PET-MAD-S 1.6 (machine-learned potential) gives Hf2CN in P-3m1, No. 164 a mean atomic volume of 12 Å^3/atom.

r2SCAN gives a N-on-C substitution in K2PtC2 in P-3m1, No. 164 (1 in every 12 substituted) a lattice constant a of 5.141 Å, a lattice parameter c of 5.186 Å, an average distance from the impurity site to its closest neighbour of 1.209 Å and a ΔV_atom/V_atom of 0.171 %.

PBE gives a Sn-on-Nb substitution (site 1 of 2) in NaLiNb2O6 in R3, No. 146 (1 in every 8 substituted) a ΔE_sub of 6.3 eV.

r2SCAN predicts that the (010) surface of GeSn2N4 in P21/m (6.6 Å film) has an avg. NN distance rNN of 1.883 Å, a z_max − z_min of the slab's atomic positions of 5.632 Å and a shortest interatomic distance d_min of 1.739 Å.

PBEsol predicts that a C-on-N substitution (site 4 of 4) in α-Si3N4 (1 in every 16 substituted) (remark: doubtful: it includes the strain energy of another functional's geometry) has a ΔE_sub of 4.1 eV.

PBEsol gives PtPdGe2 in Pmn21, No. 31 a lattice constant a of 3.644 Å, a cell parameter along the b axis of 5.723 Å, a lattice parameter c of 6.139 Å, a mass density of 11.59 g cm⁻³, an avg. NN distance rNN of 2.485 Å and a shortest interatomic distance d_min of 2.480 Å.

vdW-DF gives a (0 1 0)-oriented AlBN2 surface in Pmc21, No. 26 (slab thickness = 15.1 Å) (remark: doubtful: it includes the strain energy of another functional's geometry) a surface energy of 3.0 J m-2.

r2SCAN gives a sheet of C in R-3m (2 layers) (remark: doubtful) a work function Φ of 4.3 eV. Experiment gives C (graphene monolayer, P63/mmc) a work function of 4.4 eV (monolayer, UPS).

optB88-vdW gives an ultrathin sheet of W3Se5S (remark: doubtful: the cell and its end members may not have kept one structure) an E_mix (reference: WS2 and WSe2 sheets of the same type) of 0.318 meV atom⁻¹.

MS2 gives InGaS2 in P-6m2, No. 187 a calculated maximum gap around the Fermi energy of 1.399 eV and a calculated energy of the lowest unoccupied state relative to the highest occupied state of 1.399 eV.

r2SCAN predicts that a (11-20)-oriented CdSnAs2 surface in R-3m, No. 166 (slab thickness = 6.0 Å) has an avg. NN distance rNN of 2.689 Å, a z_max − z_min of the slab's atomic positions of 4.046 Å and a shortest interatomic distance d_min of 2.663 Å.

GFN1-xTB (tight binding) gives AlIn2Ga9N12 in Cm, No. 8 a polycrystalline P-wave velocity of 5.376 km/s, a transverse acoustic velocity vT in polycrystalline form of 2.922 km/s and a θD from the mean sound velocity of 407.5 K.

r2SCAN gives a P-on-O substitution (next to 2 Nb) in TaNbO5 in P2/m, No. 10 (1 in every 20 substituted) a calculated maximum gap around the Fermi energy of 0.716 eV and a calculated energy of the lowest unoccupied state relative to the highest occupied state of 0.716 eV.

PBE gives the (11-20) surface of In2Ga2AlP5 in R3m (6.0 Å film) a VBM depth below vacuum of 5.4 eV.

r2SCAN gives a (010)-oriented film of Th2SiGe (film thickness ~12 Å, plane indexed on the ordered lattice, Lu replacing the outermost Th atoms) a work function Φ of 3.7 eV.

PBE gives a (0 1 0)-oriented In3GaN4 surface in Cm, No. 8 (slab thickness = 7.0 Å) an avg. NN distance rNN of 2.022 Å, a z_max − z_min of the slab's atomic positions of 5.698 Å and a shortest interatomic distance d_min of 1.871 Å.